Calculated properties

Task: estimate the HSE06 with spin–orbit coupling result for n-type conduction in VK3O3S (space group P21/m) (remark: The electrons are so heavy that they may hop rather than move in bands, which the calculation assumes).
Answer: Seebeck coefficient α for a doping density of 1e+18/cm³ at room temperature -734 μV/K, Seebeck coefficient α for a doping density of 1e+19/cm³ at room temperature -536 μV/K, Seebeck coefficient α for a doping density of 1e+20/cm³ at room temperature -339 μV/K and Seebeck coefficient α for a doping density of 1e+21/cm³ at room temperature -148 μV/K

Task: estimate the HSE06 with spin–orbit coupling result for holes in copper mercury aluminum telluride CuHg2AlTe4 (space group Pmn21).
Answer: Seebeck coefficient α for a doping density of 1e+18/cm³ at 600 K 519 μV/K, Seebeck coefficient α for a doping density of 1e+19/cm³ at 600 K 328 μV/K, Seebeck coefficient α for a doping density of 1e+20/cm³ at 600 K 169 μV/K and Seebeck coefficient α for a doping density of 1e+21/cm³ at 600 K 47 μV/K

Task: estimate the r2SCAN+U result for ZnCrF6 (space group R-3).
Answer: energy above the hull (EAH) 0.0 meV per atom and theoretical density 4.02 g/cm³

Q: What does r2SCAN+rVV10 give for the calcium cadmium antimonide Ca2CdSb2 (space group Pnma) (T = 300 K)?
A: The median free path ℓ of the phonons that carry heat is 11 nm, the v_median of heat-carrying phonons is 1.9 km s⁻¹ and the median phonon lifetime (heat-carrying modes) is 5.8 ps.

Task: estimate the r2SCAN meta-GGA result for ZnRuSbO6 (space group P42nm).
Answer: root-mean-square displacement of zinc along the c axis at 298 K 0.061 Å, rms vibrational amplitude of zinc in a direction perpendicular to c at 298 K 0.080 Å, root-mean-square displacement of ruthenium along the c axis at 298 K 0.048 Å, rms vibrational amplitude of ruthenium in a direction perpendicular to c at 298 K 0.054 Å, root-mean-square displacement of antimony along the c axis at 298 K 0.050 Å and rms vibrational amplitude of antimony in a direction perpendicular to c at 298 K 0.056 Å

Task: estimate the r2SCAN meta-GGA result for MgZnSe2 (space group Pmn21) (remark: signs depend on the cell's orientation).
Answer: d31 (SHG) -10.8 pm/V, d32 (SHG) 9.33 pm/V and d33 (SHG) -0.49 pm/V

Q: What does r2SCAN+rVV10 and r2SCAN give for Ba2YGaS5 (space group Cmc21)?
A: The electron Fröhlich coupling constant is 1.53, the polaron binding energy for electrons is 48 meV, the polaron mass for electrons is 0.48 m_e, the hole polaron coupling constant (Froehlich alpha) is 2.47, the polaronic binding energy of a hole is 80 meV and the hole effective mass including the polaron correction is 1.8 m_e.

Task: estimate the r2SCAN+rVV10 result for demicheleite-(I) (bismuth sulfide iodide) (space group Pnma).
Answer: energy above the hull (EAH) 0.0 meV per atom, cohesive energy Ec 2.86 eV/atom, theoretical density 6.59 g/cm³ and formation enthalpy with spin-orbit coupling -0.401 eV/atom
In the lab, it shows a density of 6.6 g/cm³ (paraelectric phase I) and a formation enthalpy of -121.7 kJ/mol (powder, 298 K, EMF of concentration cells).